With r²SCAN, we obtain for ZnSiO3 in C2/m (remark: without LO-TO splitting) a highest phonon wavenumber at q = 0 (without LO–TO splitting) of 927 cm-1.

With WC, we obtain for hcp Ru (external pressure of 4 GPa) (remark: without LO-TO splitting) a highest phonon wavenumber at q = 0 (without LO–TO splitting) of 277 cm-1.

Calculations on RuCuAl in F-43m ((111) biaxial strain, ε_∥ = +3%, ε_⊥ = 0) with PET-MAD-S 1.6 (machine-learned potential) (remark: without LO-TO splitting) yield a highest phonon wavenumber at q = 0 (without LO–TO splitting) of 260 cm-1.

Calculations on TiMoN2 in P3m1 with PET-MAD-S 1.6 (machine-learned potential) (remark: without LO-TO splitting) yield a highest phonon wavenumber at q = 0 (without LO–TO splitting) of 702 cm-1.

Calculations on NiMnV2O7 in C2 with SevenNet-l3i5 (machine-learned potential) (remark: without LO-TO splitting) yield a highest phonon wavenumber at q = 0 (without LO–TO splitting) of 842 cm-1.

With PBEsol+D3(BJ), we obtain for rock salt KF (biaxial ε_∥ = +2.4%, (001) plane) (remark: without LO-TO splitting) a highest phonon wavenumber at q = 0 (without LO–TO splitting) of 227 cm-1. In experiments on unstrained KF (Fm-3m), the highest zone-centre phonon is 185.8 cm⁻¹.

Calculations on Ta2MoCo9 in R3m with MACE-MPA-0 (machine-learned potential) (remark: without LO-TO splitting) yield a highest phonon wavenumber at q = 0 (without LO–TO splitting) of 271 cm-1.

With GGA-PBEsol, we obtain for AlInN2 in P-4m2 (cell parameters taken from ScInN2) (remark: without LO-TO splitting) a highest phonon wavenumber at q = 0 (without LO–TO splitting) of 509 cm-1.

With MACE-MPA-0+D3(BJ) (machine-learned potential), we obtain for CuAsBr4 in C2/m (external pressure of 0.5 GPa) (remark: without LO-TO splitting) a highest phonon wavenumber at q = 0 (without LO–TO splitting) of 221 cm-1.

With r²SCAN, we obtain for Mg2GeSiN4 in Pc (remark: without LO-TO splitting) a highest phonon wavenumber at q = 0 (without LO–TO splitting) of 894 cm-1.

With GGA-PBEsol, we obtain for GeSO3 in P21/m (remark: without LO-TO splitting) a highest phonon wavenumber at q = 0 (without LO–TO splitting) of 907 cm-1.

Calculations on MgZnO2 in P3m1 (biaxial ε_∥ = -2%, (10-10) plane) with r²SCAN (remark: without LO-TO splitting) yield a highest phonon wavenumber at q = 0 (without LO–TO splitting) of 688 cm-1.